NaCl-type lutetium bismuthide by revPBE+D3(BJ) (remark: doubtful: it includes the strain energy of another functional's geometry) => formation energy from the elements -0.8 eV atom⁻¹
Co2Ni (space group P-3m1) by vdW-DF2 (remark: doubtful: it includes the strain energy of another functional's geometry) => formation energy from the elements 0.1 eV atom⁻¹
InTl3S4 (space group No. 97) by DFT-PBEsol => formation energy from the elements -0.2 eV atom⁻¹
GaIn5PSb5 (space group No. 8) by WC => formation energy from the elements -0.1 eV atom⁻¹
Ga2Al6P7N (space group No. 8) by DFT-PBEsol (remark: doubtful: it includes the strain energy of another functional's geometry) => formation energy from the elements -0.5 eV atom⁻¹
chromium thiophosphate (CrPS4), 2D slab by DFT-PBE (remark: doubtful: it includes the strain energy of another functional's geometry) => formation energy from the elements -0.4 eV atom⁻¹
LuB2C2 (space group P4/mbm) by DFT-r2SCAN => formation energy from the elements -0.5 eV atom⁻¹
ordered Sn0.2Si0.3Ge0.5 (space group No. 8) by rSCAN (remark: doubtful: it includes the strain energy of another functional's geometry) => formation energy from the elements 0.1 eV atom⁻¹
VN (space group P63mc) by DFT-PBE (remark: doubtful: it includes the strain energy of another functional's geometry) => formation energy from the elements -0.8 eV atom⁻¹; vs lab value: VN (Fm-3m): formation enthalpy = -217.1 kJ/mol (combustion calorimetry)
Al2SiO5 (space group Pnnm) by DFT (LDA) (remark: doubtful: it includes the strain energy of another functional's geometry) => formation energy from the elements -3.3 eV atom⁻¹; vs lab value: formation enthalpy = -2590.3 kJ/mol (andalusite, 298 K)
InGaSbBi (space group No. 160) by DFT-PBEsol (remark: doubtful) => formation energy from the elements 0.0 eV atom⁻¹
CsRbAl2As2O7 (space group Imm2) by DFT-PBEsol => formation energy from the elements -2.2 eV atom⁻¹
fluorite-type SrCl2 (space group Fm-3m) by DFT-r2SCAN => formation energy from the elements -2.9 eV atom⁻¹; vs lab value: formation enthalpy = -828.9 kJ/mol (cubic, 298 K)
Ta2LiKO6 (space group No. 146) by DFT-PBEsol => formation energy from the elements -2.7 eV atom⁻¹
γ-indium monoselenide, 2D slab, 1-layer slab by PBE+D3(BJ) => formation energy from the elements -0.4 eV atom⁻¹
Al3Ga5N3SbAs4 (space group No. 156) by DFT (LDA) => formation energy from the elements -0.2 eV atom⁻¹
Zr3ScN (space group No. 63) by PET-OMat-S (machine-learned potential) => formation energy from the elements -0.7 eV atom⁻¹
VNb2Ta3N6 (space group No. 150) by PET-OMAD-S (machine-learned potential) => formation energy from the elements -1.3 eV atom⁻¹
ordered Hf0.5Zr1.5Ga (space group No. 42) by PET-OMAD-S (machine-learned potential) => formation energy from the elements -0.5 eV atom⁻¹
InAlO3 (space group No. 161) by DFT-PBE => formation energy from the elements -2.2 eV atom⁻¹
Bi4AsTe2Se2Br (space group Cm) by PBE+D3 (remark: doubtful: it includes the strain energy of another functional's geometry) => formation energy from the elements -0.3 eV atom⁻¹
AgCo (space group No. 166) by PET-OMat-S (machine-learned potential) => formation energy from the elements 0.4 eV atom⁻¹
GaAl2B3N3P3 (space group No. 189) by DFT (LDA) => formation energy from the elements -0.5 eV atom⁻¹
ordered InP0.6Sb0.4 (space group No. 160) by r²SCAN+D3(BJ)-ATM => formation energy from the elements -0.2 eV atom⁻¹
ZrTiN2 (space group P4/mmm) by DFT-PBE => formation energy from the elements -1.7 eV atom⁻¹
OsCa2H6 (space group No. 225) by DFT-PBE => formation energy from the elements -0.6 eV atom⁻¹
bixbyite indium sesquioxide by SevenNet-0 (machine-learned potential) => formation energy from the elements -1.6 eV atom⁻¹; vs lab value: formation enthalpy = -925.8 kJ/mol (298 K, Kubaschewski thermochemical tables)
Sr2CuNi3As4 (space group C222) by SevenNet-l3i5 (machine-learned potential) => formation energy from the elements -0.6 eV atom⁻¹
SnSSe (space group No. 11), 2D slab, 1-layer slab by DFT (LDA) (remark: doubtful: it includes the strain energy of another functional's geometry) => formation energy from the elements -0.4 eV atom⁻¹
KCO2 (space group Pbam) by DFT-PBEsol (remark: doubtful: it includes the strain energy of another functional's geometry) => formation energy from the elements -1.6 eV atom⁻¹; vs lab value: formation enthalpy = -1347 kJ/mol for K2C2O4 (powder, 298.15 K, solution calorimetry)
Fe8WMo2Ti (space group No. 156) by PET-OMat-S (machine-learned potential) => formation energy from the elements -0.1 eV atom⁻¹
Al2In2AsSb3 (space group No. 6) by PET-OMAD-S (machine-learned potential) => formation energy from the elements -0.1 eV atom⁻¹